monoclinic ordered HfS0.2Se1.6Te0.2 [Cm, #8] was studied in r²SCAN+rVV10, where its volume equals 26 Å^3/atom.
Within MACE-MPA-0 (machine-learned potential), cubic Ta3Pt [Pm-3n, #223] is found to have a volume of 17 Å^3/atom.
Within r2SCAN meta-GGA, Sr2La4Sn3O2 [I4/mmm] is found to have a volume of 30 Å^3/atom.
orthorhombic Ta4Mo2Zn3Ga [Amm2, #38] was studied in PET-OMAD-S (machine-learned potential), where its volume equals 15 Å^3/atom.
rhombohedral ordered Hf0.75Zr0.25SeH2 [R3m, #160] was studied in AM05, where its volume equals 12 Å^3/atom.
Within rev-vdW-DF2, monoclinic ordered GaTe0.5Se0.25S0.25 [Pm, #6] is found to have a volume of 27 Å^3/atom.
orthorhombic LaCoPb2Si [Fmm2, #42] was studied in MACE-MPA-0 (machine-learned potential), where its volume equals 24 Å^3/atom.
Mg2La4IrRh5Ga8 [Fmm2] was studied in PET-OMAD-S (machine-learned potential) (remark: doubtful: it relaxed to a cell whose proportions differ from the given one's by over 8%), where its volume equals 19 Å^3/atom.
Zr2WCrMo2 [C2/m] was studied in DFT (PBEsol), where its volume equals 17 Å^3/atom.
Within DFT (PBEsol), Ti2WCo3Al3 [Amm2] is found to have a volume of 14 Å^3/atom.
tetragonal Ba5AuAg4 [P4/mmm, #123] was studied in DFT (PBEsol), where its volume equals 32 Å^3/atom.
tetragonal In2GeTe [I-42d, #122] was studied in DFT (PBEsol), where its volume equals 32 Å^3/atom.
orthorhombic ordered Pt3Ge1.5Si0.5 [Amm2, #38] was studied in DFT (PBEsol), where its volume equals 16 Å^3/atom.
KAuS2 [P4/mbm] was studied in DFT (PBEsol), where its volume equals 24 Å^3/atom.
monoclinic CoNiCu4 [Cm, #8] was studied in EAM (force field), where its volume equals 12 Å^3/atom.
Within DFT (PBEsol), tetragonal Pt4AgZn5 [P4/mmm, #123] is found to have a volume of 14 Å^3/atom.
Within MACE-MPA-0 (machine-learned potential), Ca3As2P [P-62m] is found to have a volume of 26 Å^3/atom.
Within DFT (PBEsol), hexagonal LiYbPb [P-6m2, #187] is found to have a volume of 24 Å^3/atom. Experiment gives LiYbPb (P-6m2) a volume of 25.42 Å³/atom (293 K, diffraction).
Within DFT (PBEsol), stannite silver zinc tin sulfide is found to have a volume of 22 Å^3/atom.
hexagonal ZrNiAl [P-62m, #189] was studied in PET-OMat-S (machine-learned potential), where its volume equals 16 Å^3/atom.
trigonal SrAlInGe2O8 [P3, #143] was studied in MACE-MPA-0 (machine-learned potential), where its volume equals 16 Å^3/atom.
Within GFN1-xTB (tight binding), tetragonal ordered AlP0.5As0.5 [P4/mmm, #123] is found to have a volume of 17 Å^3/atom.
Within DFT (PBEsol), orthorhombic Mn2Al [Fmmm, #69] (remark: doubtful: it relaxed to a cell whose proportions differ from the given one's by over 8%) is found to have a volume of 11 Å^3/atom.
orthorhombic Ta3V2Si [Cmmm, #65] was studied in PET-OMat-S (machine-learned potential), where its volume equals 16 Å^3/atom.